formula  space group  system  method  volume [Å³ per atom]  measured
NaPCO  R3m  -  vdW-DF-C09  19.4  -
Ti2InC MAX phase  -  -  r²SCAN  15.0  -
KZnP  P63/mmc  -  PBEsol+D3  23.3  volume = 24.48 Å³/atom (diffraction)
TaNbMoP3  P-6  -  PBE+rVV10L  15.4  -
Ta2VN3  P-6m2  -  r²SCAN  10.1  -
RhO2  P42/mnm  -  GGA-PBEsol  10.2  -
LiBaF3  Pm-3m  +1% uniaxial strain along [001]  WC  12.7  -
L12 HfIr3  -  -  r²SCAN  15.3  volume = 15.23 Å³/atom (diffraction)
AgAl3  Cmmm  -  WC  16.4  -
cubic BP  -  -  PET-OMAD-S+D3(BJ) (machine-learned potential)  11.3  volume = 11.77 Å³/atom (diffraction)
SbAlP2  P3m1  -  rSCAN  26.5  -
wurtzite CdSe  -  at a pressure of 1 GPa  PET-OMAD-S (machine-learned potential)  27.6  CdSe (P63mc) at ambient pressure: volume = 28.05 Å³/atom (diffraction)
Ti2VCN2  I4/mmm  -  optB86b-vdW  9.3  -
AuAg2Sb  P-3m1  -  GGA-PBEsol  19.2  -
BeTe  F-43m  +1.5% biaxial strain in the (001) plane  PET-OMAD-S (machine-learned potential)  22.5  -
HfSiC2  P-4m2  under uniaxial strain of -3% in the [100] direction  DFT-LDA  12.5  -